First-principles data

## BaSr2Ca4 [P3m1], neutral Sr-on-Ba antisite, 28-atom cell
PBEsol+D3(BJ) results
electronic density of states near the Fermi level (within about 0.4 eV): 1.444 states/eV per atom

## Sc4AlN3 [P63/mmc], Si-for-Al substitution (SiAl), with 16.7% silicon
r2SCAN results
electronic density of states near the Fermi level (within about 0.4 eV): 0.227 states/eV per atom

## MgLaNi2As2 [C2/m], Pb substituting for Mg, 1 in 4
optPBE-vdW results
electronic density of states near the Fermi level (within about 0.4 eV): 0.547 states/eV per atom

## HfFe5 [F-43m]
PBEsol results
electronic density of states near the Fermi level (within about 0.4 eV): 0.934 states/eV per atom
spin polarization near EF: -24.10 %
maximum spin magnetic moment on a single atom: 2.819 Bohr magnetons

## TiV3 [Fm-3m], neutral vanadium antisite on the Ti site, calculated in a cell of 32 atoms
r2SCAN results
electronic density of states near the Fermi level (within about 0.4 eV): 1.695 states/eV per atom

## MnGa4 [R-3m]
HISS results
electronic density of states near the Fermi level (within about 0.4 eV): 0.211 states/eV per atom
maximum spin magnetic moment on a single atom: 2.958 Bohr magnetons
experiment: MnGa4 (cubic PtHg4 type, Im-3m): ordered moment 0.8 μB (for Mn, 1.5 K, neutron powder diffraction)

## ThIrSi3 [I4mm], neutral Th vacancy (VTh), calculated in a cell of 25 atoms
r2SCAN results
electronic density of states near the Fermi level (within about 0.4 eV): 0.320 states/eV per atom

## Fe3Co2Pt4Ni [Pmm2]
r2SCAN results
electronic density of states near the Fermi level (within about 0.4 eV): 0.684 states/eV per atom
spin polarization near EF: -55.93 %
maximum spin magnetic moment on a single atom: 3.193 Bohr magnetons

## V3W [P4/mmm], neutral vanadium antisite on the W site, calculated in a cell of 32 atoms
r2SCAN+SOC results
electronic density of states near the Fermi level (within about 0.4 eV): 1.332 states/eV per atom

## CaPdAs2 [P21/m], neutral He interstitial (He(i)), calculated in a cell of 32 atoms
r2SCAN+SOC results
electronic density of states near the Fermi level (within about 0.4 eV): 0.333 states/eV per atom

## Rh5Pt7 [C2/m], Al-for-Pt substitution (AlPt) (next to 6 Pt and 6 Rh), 1 of 21 replaced
optB88-vdW results
electronic density of states near the Fermi level (within about 0.4 eV): 1.470 states/eV per atom

## TiAu2 [I4/mmm], Hf-for-Ti substitution (HfTi), 1 of 9 replaced
PBEsol results
electronic density of states near the Fermi level (within about 0.4 eV): 0.651 states/eV per atom
spin polarization near EF: 21.38 %
total magnetization of the cell: 2.667 Bohr magnetons
maximum spin magnetic moment on a single atom: 0.325 Bohr magnetons

## CuSnO2 [P4mm]
r2SCAN+D3(BJ) results
electronic density of states near the Fermi level (within about 0.4 eV): 0.395 states/eV per atom

## tin sesquiselenide [R-3m], neutral Se vacancy (VSe) (3-fold site), calculated in a cell of 35 atoms
rVV10 results
electronic density of states near the Fermi level (within about 0.4 eV): 0.458 states/eV per atom

## ZrTaSeTe3 [P3m1], neutral Ta antisite on the Zr site (TaZr), calculated in a cell of 24 atoms
LDA results
electronic density of states near the Fermi level (within about 0.4 eV): 0.512 states/eV per atom

## Au12Ge [Im-3]
LDA results
remark: doubtful
electronic density of states near the Fermi level (within about 0.4 eV): 0.369 states/eV per atom